Simulation summary

r²SCAN predicts that NiAs-type PtSb (space group P63/mmc) (-2% biaxial strain in the (0001) plane) has a cell length a of 4.092 Å, a length of lattice vector c of 5.654 Å, a calculated density of 12.83 g/cm^3, a ⟨dNN⟩ of 2.753 Å, a minimum distance from Sb to its nearest neighbors of 2.753 Å and a longest Sb–neighbour distance in the first coordination sphere of 2.753 Å. Experiment gives unstrained PtSb (NiAs type, P63/mmc) a = 4.13, c = 5.483 Å.
PBE gives an isolated sheet of HfVS₄ a cell length a of 3.455 Å, a cell parameter along the b axis of 6.001 Å, a ⟨dNN⟩ of 2.430 Å, an out-of-plane distance between the outermost atoms of 2.954 Å, a minimum distance from Hf to its nearest neighbors of 2.518 Å and a longest Hf–neighbour distance in the first coordination sphere of 2.529 Å.
PBEsol gives Co₂PdNi₃ (space group P3m1) a cell length a of 2.525 Å, a length of lattice vector c of 12.20 Å, a calculated density of 9.868 g/cm^3, a ⟨dNN⟩ of 2.444 Å, a minimum distance from Pd to its nearest neighbors of 2.525 Å and a longest Pd–neighbour distance in the first coordination sphere of 2.636 Å.
PBEsol predicts that ordered AlAs₀.₅Sb₀.₅ (space group R3m) (uniaxial [0001] strain of -1.5%) has a cell length a of 4.203 Å, a length of lattice vector c of 20.26 Å, a calculated density of 4.028 g/cm^3, a ⟨dNN⟩ of 2.509 Å, a minimum distance from As to its nearest neighbors of 2.449 Å and a longest As–neighbour distance in the first coordination sphere of 2.526 Å.
PBE gives HgIn₂As₂Br₂ (space group C2) a cell length a of 8.951 Å, a cell parameter along the b axis of 11.72 Å, a length of lattice vector c of 6.436 Å, a calculated density of 4.977 g/cm^3, a ⟨dNN⟩ of 2.635 Å and a cell angle beta (conventional cell) of 133.0 deg.
PBE+D3(BJ) gives gamma-GaSe a cell length a of 3.780 Å, a length of lattice vector c of 23.80 Å, a calculated density of 5.031 g/cm^3, a ⟨dNN⟩ of 2.467 Å, a minimum distance from Ga to its nearest neighbors of 2.451 Å and a longest Ga–neighbour distance in the first coordination sphere of 2.483 Å. When it is measured, a = 3.755, c = 23.92 Å (γ). When GaSe (hexagonal (lamellar)) is measured, the density is 5.01 g/cm³.
PBE gives CuPdNiGa (space group F4̄3m) a cell length a of 5.941 Å, a calculated density of 9.453 g/cm^3, a ⟨dNN⟩ of 2.572 Å, a minimum distance from Ga to its nearest neighbors of 2.572 Å and a longest Ga–neighbour distance in the first coordination sphere of 2.572 Å.
rev-vdW-DF2 gives ZrMoTe4 (space group P-6m2) a cell length a of 3.713 Å, a length of lattice vector c of 13.97 Å, a calculated density of 6.945 g/cm^3, a ⟨dNN⟩ of 2.828 Å, a minimum distance from Mo to its nearest neighbors of 2.771 Å and a longest Mo–neighbour distance in the first coordination sphere of 2.771 Å.
PBEsol gives NbAsP (space group Cm) (uniaxial [010] strain of -2.25%) a cell length a of 9.126 Å, a cell parameter along the b axis of 3.233 Å, a length of lattice vector c of 13.48 Å, a calculated density of 6.692 g/cm^3, a ⟨dNN⟩ of 2.510 Å and a minimum distance from As to its nearest neighbors of 2.409 Å.
PBEsol gives MnB2 (space group P6/mmm) (+2.25% biaxial strain in the (0001) plane) a cell length a of 3.057 Å, a length of lattice vector c of 2.844 Å, a calculated density of 5.523 g/cm^3, a ⟨dNN⟩ of 1.932 Å, a minimum distance from Mn to its nearest neighbors of 2.267 Å and a longest Mn–neighbour distance in the first coordination sphere of 2.267 Å. As measured, unstrained MnB2 (C32, P6/mmm) has a = 3.008 Å. As measured, unstrained MnB2 (P6/mmm) has a density of 5.3 g/cm³.
PBEsol predicts that calcite-type NiCO₃ has a cell length a of 4.575 Å, a length of lattice vector c of 14.48 Å, a calculated density of 4.508 g/cm^3 and a ⟨dNN⟩ of 1.444 Å. Experimentally, it has a = 4.598, c = 14.723 Å (calcite type, 299 K, X-ray diffraction) and a density of 4.388 g/cm³ (gaspeite).
PBE predicts that TiO₂ (space group Pnma) has a cell length a of 5.974 Å, a cell parameter along the b axis of 3.772 Å, a length of lattice vector c of 9.076 Å, a calculated density of 2.594 g/cm^3, a ⟨dNN⟩ of 1.843 Å and a shortest interatomic distance involving Ti of 1.787 Å. In experiments on TiO2 (α), the density is 4.14 g/cm³.
rVV10 gives 6R-PbI2 (space group R-3m) a cell length a of 4.603 Å, a length of lattice vector c of 21.11 Å, a calculated density of 5.931 g/cm^3 and a ⟨dNN⟩ of 3.279 Å. Experimentally, it has a = 4.557, c = 20.937 Å (diffraction). Experimentally, PbI2 (2H, P-3m1) has a density of 6.16 g/cm³.
PBE predicts that ordered MgSe₀.₂₅Te₀.₇₅ (space group P3m1) has a cell length a of 4.521 Å, a length of lattice vector c of 14.68 Å, a calculated density of 3.572 g/cm^3, a ⟨dNN⟩ of 2.728 Å, a minimum distance from Se to its nearest neighbors of 2.591 Å and a longest Se–neighbour distance in the first coordination sphere of 2.693 Å.
PBEsol gives In2Ga3AlAs6 (space group Cm) a cell length a of 15.24 Å, a cell parameter along the b axis of 4.091 Å, a length of lattice vector c of 9.785 Å, a calculated density of 5.182 g/cm^3, a ⟨dNN⟩ of 2.479 Å and a cell angle beta (conventional cell) of 105.9 deg.
PBE gives α-MnTe (space group P6₃/mmc) a cell length a of 4.108 Å, a length of lattice vector c of 6.452 Å, a calculated density of 6.430 g/cm^3 and a ⟨dNN⟩ of 2.868 Å. When it is measured, a = 4.14, c = 6.7 Å (NiAs type) and the density is 6 g/cm³ (hexagonal, 298 K).
PBEsol gives rhombohedral BiAlO3 (space group R3c) (at 2.5 GPa) a cell length a of 5.350 Å, a length of lattice vector c of 13.19 Å, a calculated density of 8.656 g/cm^3, a ⟨dNN⟩ of 1.972 Å, a minimum distance from Al to its nearest neighbors of 1.880 Å and a longest Al–neighbour distance in the first coordination sphere of 1.955 Å. In the lab, BiAlO3 (R3c) at ambient pressure shows a = 5.375, c = 13.391 Å (powder). In the lab, BiAlO3 (perovskite, R3c) at ambient pressure shows a density of 8.201 g/cm³ (from unit-cell volume).
PBE gives CsCu₂Br₃ (space group Cmcm) (-3.6% isotropic strain within the (001) plane) a cell length a of 10.28 Å, a cell parameter along the b axis of 13.23 Å, a length of lattice vector c of 5.510 Å, a calculated density of 4.430 g/cm^3, a ⟨dNN⟩ of 2.665 Å and a minimum distance from Cs to its nearest neighbors of 3.675 Å. Experiment gives CsCu2Br3 (Cmcm) a = 9.871, b = 12.348, c = 5.813 Å (diffraction, on the paper's own axes).
PBE predicts that ordered Ga₀.₅Al₀.₅Bi (space group P4̄m2) (uniaxial [001] strain of -2%) has a cell length a of 4.597 Å, a length of lattice vector c of 6.293 Å, a calculated density of 6.428 g/cm^3, a ⟨dNN⟩ of 2.784 Å, a minimum distance from Bi to its nearest neighbors of 2.783 Å and a longest Bi–neighbour distance in the first coordination sphere of 2.787 Å.
PBEsol gives ordered Si₁.₅Ge₀.₅C (space group P3m1) (remark: doubtful: the k-mesh, or the interpolation on it, may be too coarse) a cell length a of 3.050 Å, a length of lattice vector c of 19.31 Å, a ⟨dNN⟩ of 2.055 Å and a longest Si–neighbour distance in the first coordination sphere of 2.698 Å.
PBEsol gives ordered Ge₀.₅Si₀.₅O₂ (space group C2) a cell length a of 4.981 Å, a cell parameter along the b axis of 8.892 Å, a length of lattice vector c of 8.459 Å, a calculated density of 2.921 g/cm^3, a ⟨dNN⟩ of 1.649 Å and a cell angle beta (conventional cell) of 91.42 deg.
PBEsol predicts that RuW₇ (space group Im3̄m) has a cell length a of 6.277 Å, a calculated density of 18.64 g/cm^3, a ⟨dNN⟩ of 2.718 Å, a minimum distance from W to its nearest neighbors of 2.718 Å and a longest W–neighbour distance in the first coordination sphere of 2.718 Å.
PBE predicts that sapphire (Al₂O₃) has a cell length a of 4.808 Å, a length of lattice vector c of 13.12 Å, a calculated density of 3.868 g/cm^3, a ⟨dNN⟩ of 1.874 Å, a minimum distance from O to its nearest neighbors of 1.874 Å and a longest O–neighbour distance in the first coordination sphere of 1.991 Å. In experiments on Al2O3 (R-3c), a = 4.759, c = 12.991 Å (trigonal, 300 K) and the density is 3970 kg/m³ (hexagonal).
PBEsol predicts that ordered Si₀.₅Ge₀.₅ (space group P3̄m1) has a cell length a of 3.916 Å, a length of lattice vector c of 12.92 Å, a calculated density of 3.900 g/cm^3, a ⟨dNN⟩ of 2.390 Å, a minimum distance from Ge to its nearest neighbors of 2.402 Å and a longest Ge–neighbour distance in the first coordination sphere of 2.465 Å.
PBE+U gives KBe₃CoF₉ (space group P6̄c2) a cell length a of 6.697 Å and a length of lattice vector c of 9.729 Å.
r2SCAN+D3(BJ) predicts that B2NP (space group P3m1) (at 6 GPa) has a cell length a of 2.683 Å, a length of lattice vector c of 17.75 Å, a calculated density of 2.998 g/cm^3, a ⟨dNN⟩ of 1.671 Å, a minimum distance from P to its nearest neighbors of 1.792 Å and a longest P–neighbour distance in the first coordination sphere of 1.904 Å.
rev-vdW-DF2 gives WSn₂S₃Se₃ (space group P3m1) a cell length a of 3.627 Å, a length of lattice vector c of 18.06 Å, a calculated density of 6.088 g/cm^3 and a ⟨dNN⟩ of 2.590 Å.
PBE predicts that Nb₃B₄ (space group Immm) has a cell length a of 3.148 Å, a cell parameter along the b axis of 3.307 Å, a length of lattice vector c of 14.12 Å, a calculated density of 7.276 g/cm^3, a ⟨dNN⟩ of 2.074 Å and a minimum distance from Nb to its nearest neighbors of 2.374 Å. As measured, it has a = 3.137, b = 3.305, c = 14.82 Å (diffraction, on the paper's own axes) and a density of 7.32 g/cm³ (X-ray).
PBE gives Y₂Mn₆Fe₁₁ (space group R3̄m) a cell length a of 8.217 Å and a length of lattice vector c of 12.49 Å.
PBE predicts that TlInP₂ (space group R3m) (-1% isotropic strain within the (112̄0) plane) has a cell length a of 4.244 Å, a length of lattice vector c of 20.69 Å, a calculated density of 5.834 g/cm^3, a ⟨dNN⟩ of 2.582 Å, a minimum distance from P to its nearest neighbors of 2.567 Å and a longest P–neighbour distance in the first coordination sphere of 2.629 Å.
PBEsol predicts that La₃YO₆ (space group Cm) (+1% isotropic strain within the (001) plane) has a cell length a of 13.76 Å, a cell parameter along the b axis of 3.897 Å, a length of lattice vector c of 6.593 Å, a calculated density of 6.444 g/cm^3, a ⟨dNN⟩ of 2.331 Å and a minimum distance from Y to its nearest neighbors of 2.205 Å.
rev-vdW-DF2 predicts that rock-salt PbSe (space group Fm-3m) has a cell length a of 6.169 Å, a calculated density of 8.095 g/cm^3, a ⟨dNN⟩ of 3.085 Å and a shortest interatomic distance involving Pb of 3.085 Å. In experiments on it, a = 6.124 Å (halite, 298 K) and the density is 8.1 g/cm³ (clausthalite, cubic, single crystal).